Simulation summary

trigonal Zn2CdS3 (P3m1, no. 156), Al dopant on a Zn site (site 2 of 4), 1 in 12 by DFT-PBE => a 3.972 Å, c lattice constant 19.66 Å, average nearest-neighbor distance at the 4-coordinate dopant site 2.323 Å, volumetric strain based on volume per atom 1.292 %
GaAlO3 (R32), Pb substituting for Ga, 1 in 8 by DFT-PBEsol => a 4.966 Å, c lattice constant 13.31 Å, average nearest-neighbor distance at the 6-coordinate dopant site 2.266 Å, volumetric strain based on volume per atom 3.572 %
monoclinic PtHfS4 (P2/m, no. 10) by PBE+D3(BJ) => a 5.622 Å, cell length b 3.596 Å, c lattice constant 5.883 Å, crystal density 7.011 g/cm³, average nearest-neighbor distance 2.446 Å, lattice parameter β (conventional cell) 92.23 °
wurtzite zinc monoselenide (P6_3mc, no. 186), As dopant on a Se site, 25% As by DFT-PBEsol => a 3.927 Å, c lattice constant 6.652 Å, average nearest-neighbor distance at the 4-coordinate dopant site 2.452 Å, volumetric strain based on volume per atom -0.706 %
calcite-type nickelous carbonate, Co dopant on a Ni site, 1 in 8 by DFT-PBE => a 4.643 Å, c lattice constant 14.89 Å, average nearest-neighbor distance at the 6-coordinate dopant site 2.106 Å, volumetric strain based on volume per atom 0.385 %
HfZr4N5 (C2/m) by DFT-PBEsol => a 5.557 Å, cell length b 3.210 Å, c lattice constant 13.26 Å
Cd2Hg2S3Se (R3m), Sb substituting for Hg (next to 3 S and 1 Se), 1 in 8 by DFT-PBE => a 4.283 Å, c lattice constant 42.19 Å, average nearest-neighbor distance at the 4-coordinate dopant site 2.719 Å, volumetric strain based on volume per atom 2.062 %
wurtzite tin monocarbide, Ga dopant on a Sn site, under -0.75% of biaxial strain in the (0001) plane, 1 in 18 by DFT-PBE => a 3.564 Å, c lattice constant 5.872 Å, average nearest-neighbor distance at the 4-coordinate dopant site 2.093 Å, volumetric strain based on volume per atom -0.384 %
cubic dinickel orthosilicate (Fd-3m, no. 227), Ga dopant on a Si site, 12.5% Ga by DFT-PBEsol => a 8.042 Å, average nearest-neighbor distance at the 4-coordinate dopant site 1.871 Å, volumetric strain based on volume per atom 0.767 %
monoclinic NbLaBa2O6 (C2/m, no. 12), Cl dopant on an O site (5-fold site), 16.7% Cl by DFT-PBEsol => a 10.87 Å, cell length b 6.014 Å, c lattice constant 6.146 Å, mean separation between the doped site and its nearest neighbour (NN) 2.614 Å, volumetric strain based on volume per atom 10.56 %
trigonal ZnCdMg2O4 (P3m1, no. 156), Cl dopant on an O site (next to 1 Mg and 3 Zn), 25% Cl by DFT-PBEsol => a 3.393 Å, c lattice constant 12.33 Å, average nearest-neighbor distance at the 4-coordinate dopant site 2.592 Å, volumetric strain based on volume per atom 19.09 %
trigonal PtGeSb2Te5 (P3m1, no. 156), Sn dopant on a Sb site (site 1 of 2), 12.5% Sn by rev-vdW-DF2 => a 4.166 Å, c lattice constant 16.93 Å, average nearest-neighbor distance at the 6-coordinate dopant site 3.146 Å, volumetric strain based on volume per atom 0.464 %
monoclinic Ga3As2Sb (Cm, no. 8) by DFT-PBEsol => a 13.61 Å, cell length b 4.118 Å, c lattice constant 11.61 Å, lattice parameter β (conventional cell) 115.1 °
CsCl-type ZnMn by DFT-PBE => a 3.022 Å [measured: a = 3.07 Å (diffraction)]
lanthanum tritelluride, Se dopant on a Te site (5-fold site) in a sheet, 1 in 24 by DFT-PBE => a 4.419 Å, distance between the outermost atomic planes 9.554 Å, average nearest-neighbor distance at the 5-coordinate dopant site 3.201 Å, relative change in area per atom -0.487 %
rhombohedral NiCaPI (R3m, no. 160) by PBE+D3(BJ) => a 3.852 Å, c lattice constant 21.97 Å, crystal density 4.529 g/cm³, average nearest-neighbor distance 2.619 Å, avg. interlayer spacing 7.324 Å
hexagonal AlTa6SiC4 (P-6m2, no. 187), O dopant on a C site (site 1 of 2), 1 in 16 by DFT (r2SCAN) => a 3.116 Å, c lattice constant 18.59 Å, average nearest-neighbor distance at the 6-coordinate dopant site 2.313 Å, volumetric strain based on volume per atom 0.126 %
trigonal NiCoTiSi6 (P3m1, no. 156), Ge dopant on a Si site (next to 3 Co, 6 Si and 1 Ti), 1 in 24 by DFT-PBE => a 3.701 Å, c lattice constant 10.88 Å, average nearest-neighbor distance at the 10-coordinate dopant site 2.619 Å, volumetric strain based on volume per atom 0.630 %
triclinic SnGeS3Se (P1, no. 1) by DFT (r2SCAN) => a 5.835 Å, cell length b 5.942 Å, c lattice constant 6.272 Å
trigonal TaSiC2 (P3m1, no. 156), Sb dopant on a Si site (site 3 of 3), 1 in 9 by DFT (LDA) => a 3.205 Å, c lattice constant 16.49 Å, average nearest-neighbor distance at the 4-coordinate dopant site 2.120 Å, volumetric strain based on volume per atom 2.064 %
rock-salt PbSe (Fm-3m) by DFT-PBEsol => a 6.098 Å, crystal density 8.384 g/cm³, average nearest-neighbor distance 3.049 Å, average bond length from Se to its 6 closest atoms 3.049 Å [measured: a = 6.125 Å (cubic), density = 8.26 g/cm³ (rock salt)]
monoclinic FeCaSi2O6 (C2/c, no. 15), N dopant on an O site (site 1 of 3), 8.33% N by DFT-PBEsol => a 9.906 Å, cell length b 8.823 Å, c lattice constant 5.246 Å, mean separation between the doped site and its nearest neighbour (NN) 1.661 Å, volumetric strain based on volume per atom 0.213 %
hexagonal VMoS2Se2 (P-6m2, no. 187) by PBE+D3(BJ) => a 3.216 Å, c lattice constant 12.02 Å
tetragonal BaLi4Se2I2 (P4/mmm, no. 123), Bi dopant on a Se site, 1 in 8 by DFT-PBE => a 4.903 Å, c lattice constant 11.74 Å, average nearest-neighbor distance at the 4-coordinate dopant site 2.772 Å, volumetric strain based on volume per atom 2.143 %